Computed values

At the GFN1-xTB (tight binding) level, a two-dimensional (2D) nanosheet of ZrSSe (ε_biax = +0.5% in plane) shows a computed minimum direct band gap of 0.785 eV.
At the PBE+D2 level, a sheet of Sb2STe2 (+1.5% biaxial strain in its plane) shows an energy relative to the unstrained structure of 3.733 meV per atom and an average in-plane stress σ2D (+ tensile, − compressive) of 1.318 N/m.
According to r²SCAN, mercuric sulfide (HgS) [P63/mmc, no. 194] (remark: doubtful) has a ΔEf of 0.0 eV per atom. Experimentally, HgS (phase not stated) has a formation enthalpy of -58.2 kJ/mol (298 K).
At the r²SCAN level, intermetallic Co2Ni [Cm, no. 8] (ε_[001] = +2%, uniaxial) shows a unit-cell parameter a of 9.063 Å, a cell length b of 2.445 Å, a length of lattice vector c of 6.004 Å, a theoretical density of 9.136 g/cm^3, an average nearest-neighbor distance ⟨dNN⟩ of 2.436 Å and a minimum first-shell coordination distance d_min of Co of 2.428 Å.
At the LDA level, rock-salt sodium hydride (ε_[001] = +2.4%, uniaxial) shows a volume per atom of 13 Å³/atom. As measured, unstrained NaH (Fm-3m) has a volume of 14.53 Å³/atom (diffraction).
At the PBE0@PBE level, a two-dimensional (2D) nanosheet of ordered PbS0.5Se0.5 shows a computed minimum direct band gap of 2.328 eV.
According to GGA-PBEsol, Al8P4Sb3As [R3m, no. 160] (-4.5% biaxial strain in (0001), no Poisson relaxation) has an average nearest-neighbor distance ⟨dNN⟩ of 2.373 Å, a minimum first-shell coordination distance d_min of Al of 2.304 Å and a maximum first-shell Al–neighbour separation r_max of 2.575 Å.
According to PET-MAD-S 1.6 (machine-learned potential), low-temperature Na2Ti3Cl8 has a ΔEf of -1.8 eV per atom.
According to PBE0, copper indium gallium oxide (Cu2InGaO4) [P-3m1, no. 164] ((0001) plane strained biaxially by -2.4%) has a computed minimum direct band gap of 3.619 eV.
According to GGA-PBE, caesium silver antimony chloride double perovskite ((001) plane strained biaxially by +1.5%) has an energy relative to the unstrained structure of 1.818 meV per atom and a mean in-plane stress σ∥ (positive = tensile) of 0.584 GPa.
According to PBE0@PBE, cubic sodium hexafluoroarsenate(V) [Fm-3m, no. 225] (cell parameters taken from NaPF6) has a computed VBM–CBM gap of 8.7 eV.
At the LDA level, InAl2F9 [P4/mmm] (at 3 GPa) shows a computed VBM–CBM gap of 4.5 eV.